Calculated properties

Compound; Symmetry; System; Method; Calculated minimum direct band gap [eV]; measured
Al2O3; Pna21; +4.5% shear strain between [001] and [010]; PBE; 4.821; unstrained Al2O3 (α, R-3c): band gap = 8.8 eV (300 K)
CaZrO3; Pm-3m; on the lattice of CaTiO3; HSE06; 5.293; -
anatase-type SnO₂; -; under uniaxial strain of +3% in the [001] direction, other dimensions fixed; LDA; 1.707; unstrained SnO2 (rutile, P42/mnm): band gap = 3.7 eV (0 K)
rutile GeO₂; P4₂/mnm, no. 136; at 6 gigapascals; GW (G0W0 from PBE); 4.044; GeO2 (rutile, P42/mnm) at ambient pressure: band gap = 4.68 eV (10 K, optical absorption)